- Rh₂Ca (space group Fd3̄m, no. 227), external pressure of 7.5 GPa: WC cell volume per atom 16.6 Å³ per atom
- MoNbS₃Se (space group P3m1, no. 156), external pressure of 1.5 GPa: DFT (LDA) cell volume per atom 17.8 Å³ per atom
- CdBi₂ (space group I4/mmm, no. 139): PBE+D3(BJ) cell volume per atom 27.9 Å³ per atom
- SrPbNb2O6 (space group P4/mmm): PET-MAD-S 1.6 (machine-learned potential) cell volume per atom 13.3 Å³ per atom
- NiRu₂ (space group P4/nmm, no. 129), -2% (100) biaxial strain: DFT-r2SCAN cell volume per atom 12.3 Å³ per atom
- HfZr3N4 (space group P-3m1), P-3m1 order with 25% unlike pairs: DFT-r2SCAN cell volume per atom 11.9 Å³ per atom
- FeMg₃Si₂O₈ (space group Pmc2₁, no. 26), -1% (001) biaxial strain: MACE-MPA-0 (machine-learned potential) cell volume per atom 10.9 Å³ per atom
- antifluorite Mg₂Si: PET-OMAD-S (machine-learned potential) cell volume per atom 21.1 Å³ per atom [lab value: volume 21.22 Å³/atom (diffraction)]
- Pd2Si (space group Fm-3m): DFT-r2SCAN cell volume per atom 15.4 Å³ per atom [lab value: Pd2Si (P-62m): volume 13.94 Å³/atom (diffraction)]
- ordered Ge₀.₅Sn₀.₅S (space group P4mm, no. 99): rev-vdW-DF2 cell volume per atom 23.2 Å³ per atom
- Al₂Zn₂CoSr (space group Pmma, no. 51): DFT-PBE cell volume per atom 19.1 Å³ per atom
- ReMoSe₄ (space group P2₁/m, no. 11): PBE+D3(BJ) cell volume per atom 20.0 Å³ per atom
- GeSiN₂O (space group Cm, no. 8): MACE-MPA-0 (machine-learned potential) cell volume per atom 13.1 Å³ per atom
- WGeSi (space group Cmcm, no. 63), +0.8% axial strain in the [100] direction: DFT (LDA) cell volume per atom 14.0 Å³ per atom
- Ni₃IrGe₂Si₂ (space group Pm, no. 6), +3% (001) biaxial strain: MACE-MPA-0 (machine-learned potential) cell volume per atom 13.9 Å³ per atom
- ordered Hf₀.₅Ti₀.₅N (space group P4/mmm, no. 123): PET-OMAD-S (machine-learned potential) cell volume per atom 10.4 Å³ per atom
- ScNaInHg (space group P4/nmm): DFT-r2SCAN cell volume per atom 22.5 Å³ per atom
- ordered Hf₀.₅Zr₀.₅N (space group P4/mmm, no. 123): DFT-r2SCAN cell volume per atom 11.8 Å³ per atom
- ZnTe (space group P63/mmc): DFT (LDA) cell volume per atom 22.5 Å³ per atom [lab value: ZnTe (F-43m): volume 28.08 Å³/atom (diffraction)]
- Li8HfO6 (space group R-3), at 3 GPa: DFT-PBEsol cell volume per atom 8.5 Å³ per atom
- HfZr2TiO8 (space group Pm), -2.4% biaxial strain in the (001) plane: DFT-PBEsol cell volume per atom 10.8 Å³ per atom
- GaHfN2F (space group P-6m2): DFT-PBE cell volume per atom 12.5 Å³ per atom
- MoZrN₂ (space group P3̄m1, no. 164): DFT-PBE cell volume per atom 11.2 Å³ per atom
- hexagonal close-packed Cd: DFT-PBEsol cell volume per atom 20.8 Å³ per atom [lab value: volume 21.59 Å³/atom (diffraction)]